Simulation summary

* Mg2ZnCdSSe3 in Cm, 1 + 1 superlattice: PET-OMAD-S (machine-learned potential) Debye temperature from elastic constants 228.0 K
* C₄HfNbSi₂ in Pm, 1 + 1 superlattice: PET-MAD-S 1.6 (machine-learned potential) average volume per atom 12 A^3/atom
* Nb₂Se₃ in P2₁/m: r2SCAN computed bandgap energy 0.0 eV [measured: band gap = 0 eV (a metal, no gap)]
* GeLi₂Lu₂Pd₂Si in R3m, 1 + 1 superlattice: HSE06 mass density 8.661 g/cm³, mean NN distance 2.739 Å, unit cell dimension a 4.512 Å, c-axis length 22.09 Å, mean nearest-neighbour (NN) distance of germanium for a coordination number of 8 2.775 Å, mean nearest-neighbour (NN) distance of silicon for a coordination number of 8 2.751 Å
* CaCu₂Sn₂ in C2/m: LDA (remark: doubtful: it includes the strain energy of another functional's geometry) ΔHf -0.4 eV per atom
* Ag2Zn2InGa in Pm: r2SCAN c-axis length 6.598 Å, mass density 8.298 g/cm³, mean NN distance 2.730 Å, interaxial angle β in the conventional cell 91.64 degrees, mean nearest-neighbour (NN) distance of zinc for a coordination number of 12 2.916 Å
* 1T-tantalum(IV) sulfide in P-3m1: r2SCAN computed bandgap energy 0.0 eV
* CrVW₆ in Pmmm, 1 + 1 superlattice: r2SCAN ΔHf 0.0 eV per atom
* Bi₂Pb₂S₅, 2D form, two layers, parallel, S over a deeper S: HSE06 IP 6.5 eV
* CeLaPt₈ in P4/mmm, 1 + 1 superlattice: optPBE-vdW R(589 nm) 58.65 %, Im(ñ) at 589 nm 3.691, refractive index at 193 nm 1.270, Im(ñ) at 193 nm 1.913
* S₂SnTe₂Zr in Cc: SevenNet-l3i5 (machine-learned potential) (remark: doubtful: it relaxed to a cell whose proportions differ from the given one's by over 8%) G_VRH 5.94 GPa, Young's modulus E in the Hill approximation 15.01 GPa, max. Γ phonon freq. (computed cell) 296.3 cm-1, Poisson's ratio (Voigt–Reuss–Hill average) 0.264, longitudinal wave velocity of the polycrystalline aggregate 2.011 km s⁻¹, shear sound speed (polycrystalline) 1.139 km s⁻¹
* BaSrIn2Sn2H2 in Pm, 1 + 1 superlattice: HSE06 ΔHf -0.5 eV per atom
* BiTaTi in P4/nmm: r2SCAN average volume per atom 20 A^3/atom
* CoIr2PdSi2Ge2 in Pm, 1 + 1 superlattice: PBEsol computed bandgap energy 0.0 eV
* GeTi₃ in Cmcm: OFR2 computed bandgap energy 0.0 eV
* SiTi₂ in P4/nmm: PBEsol bulk modulus B 140 GPa
* ordered GaTe₀.₅S₀.₅ in P6₃mc: r2SCAN+D3(BJ) unit cell dimension a 3.839 Å, c-axis length 16.20 Å, mass density 4.806 g/cm³, mean NN distance 2.463 Å, mean nearest-neighbour (NN) distance of tellurium for a coordination number of 3 2.597 Å
* MnTa₂W in P4/mmm: mBEEF DOS within ~0.4 eV of EF 0.568 states/eV per atom
* SnZnTe2 in P63mc: rev-vdW-DF2 average volume per atom 34 A^3/atom
* Pd4CoNi in P4/nmm: PET-OMat-S (machine-learned potential) average volume per atom 14 A^3/atom
* CaP₂Rb₂Sr in P-4m2: HSE06 average volume per atom 35 A^3/atom
* V2CGe in P63/mmc: PET-MAD-S 1.6 (machine-learned potential) ΔHf -0.6 eV per atom
* CsCu2Cl2I in P21/m: r2SCAN (remark: doubtful) direction-averaged hole mass mh (harmonic mean) 2.868 m0
* ordered RuSi₀.₅Ge₀.₅ in Fm-3m, 1 + 1 superlattice: r2SCAN DOS within ~0.4 eV of EF 0.165 states/eV per atom
* C₂CuK in P4/mmm: LDA me* 0.57 m0
* NbPtSe₃Te in P3m1: LAK computed bandgap energy 0.0 eV
* CNO₂Ti₄ in P4/mmm, 1 + 1 superlattice: rMS-RPBEl average volume per atom 10 A^3/atom
* CdTiAl2 in P4/mmm: PBEsol Debye temperature from elastic constants 465.2 K
* CuGaTi₄Zn₆ in P2/c, 2 + 2 superlattice: PBEsol average volume per atom 14 A^3/atom
* Co₄NbTi in F-43m, 1 + 1 superlattice: SevenNet-0 (machine-learned potential) average volume per atom 13 A^3/atom
* zinc-blende SiGe in F-43m: GFN1-xTB (tight binding) bulk modulus B 76 GPa
* BiGeSe in C2/m: r2SCAN+D3(BJ) unit cell dimension a 11.69 Å, cell length b 4.290 Å, c-axis length 7.097 Å, mass density 6.732 g/cm³, mean NN distance 2.521 Å, interaxial angle β in the conventional cell 90.14 degrees